First-principles data

rutile F2Mg; vdW-DF2; elastic tensor component C33: 196 GPa; elastic tensor component C44: 51.9 GPa; elastic tensor component C66: 89.7 GPa; vs observed: C33 = 201 GPa (single crystal), C44 = 55.4 GPa (single crystal), C66 = 97.8 GPa (single crystal, 298 K, ultrasonic pulse)
EuMnO3 (Pnma); r²SCAN; atomic volume: 11.2 Å3/atom; vs observed: volume = 11.67 Å³/atom (diffraction)
L12 Fe3Pt (Pm-3m); r2SCAN+D3; Fe spin moment: 3.09 Bohr magnetons; Pt spin moment: 0.39 Bohr magnetons; vs observed: ordered moment = 2.7 μB (Cu3Au type, for Fe, 4.2 K, atomically ordered), ordered moment = 0.5 μB (Cu3Au type, for Pt, 4.2 K, atomically ordered)
ThMn12-type Be12Ti; vdW-DF3-opt2; ΔHf: -0.15 eV per atom
hcp Dy; rVV10; elastic tensor component C33: 87.4 GPa; elastic tensor component C44: 24.7 GPa; elastic tensor component C66: 25.0 GPa; vs observed: C33 = 78 GPa (α, hcp, 300 K), C44 = 24.3 GPa (hcp, single crystal, 298 K), C66 = 26.4 GPa (hexagonal, single crystal, 4.2 K)
rhombohedral BiFeO3 (R3c); AM05; computed band gap: 0.87 eV
Au2Nb (P6/mmm, no. 191); r²SCAN; atomic volume: 17.3 Å3/atom; vs observed: volume = 16.69 Å³/atom (diffraction)
Nd2O7Zr2 (Fd-3m, no. 227); PBE0; highest Γ-point phonon frequency including LO-TO splitting: 763 1/cm